Experimentally, Zr3N4 (I-43d) has a band gap of 1.6 eV (cubic (c-Zr3N4)). Within mBJ, c-Zr3N4 (space group I-43d) is found to have a calculated band-gap energy of 1.2 eV.

Within mTASK, Zn3BeSTe3 (space group R3m) is found to have a calculated band-gap energy of 2.5 eV.

Within HSE12s, Sn2CuSrSi (space group I4mm) (using the SrPtSn2Si cell parameters) is found to have a calculated band-gap energy of 0.0 eV.

CdAuNi2 (space group P4/mmm) (ε = +1% along [100], all other strain components zero) was studied in HSEsol+SOC, where its calculated band-gap energy equals 0.0 eV.

Experimentally, unstrained Lu4Ba3O9 (R3) has a band gap of 5.64 eV (powder, diffuse reflectance). Lu4Ba3O9 (space group R32) (sheared by +5.4% between the [11-20] and [1-100] axes) was studied in HSE, where its calculated band-gap energy equals 4.7 eV.

Within optB88-vdW, PdMoGe (space group P-62m) is found to have a calculated band-gap energy of 0.0 eV.

Within r²SCAN, ordered Ge0.25Si0.75 (space group R-3m) is found to have a calculated band-gap energy of 0.7 eV.

TaLa2KS4O2 (space group P-1) was studied in BLYP, where its calculated band-gap energy equals 1.4 eV.

Within HSE, Ga4Ca2Sr (space group Immm) ((001) plane strained biaxially by +2.4%) is found to have a calculated band-gap energy of 0.0 eV.

NbHf2TiC4 (space group Pmm2) was studied in HSE, where its calculated band-gap energy equals 0.0 eV.

Li3H2F (space group Immm) was studied in GGA-PBEsol, where its calculated band-gap energy equals 4.2 eV.

Within r²SCAN, In2AuPd (space group Fm-3m) is found to have a calculated band-gap energy of 0.0 eV.

Within r²SCAN, AuNaI2 (space group P6_3/mmc) is found to have a calculated band-gap energy of 3.0 eV.

Within mBJ, AgMn2InTe4 (space group I-42m) (-1.5% biaxial strain in the (001) plane) is found to have a calculated band-gap energy of 1.6 eV.

Al3Zr6CN2 (space group C2/m) was studied in r2SCAN-L, where its calculated band-gap energy equals 0.0 eV.

ZnTiN2 (space group I-42d) (on the lattice of ZnHfN2) was studied in TASK, where its calculated band-gap energy equals 2.3 eV.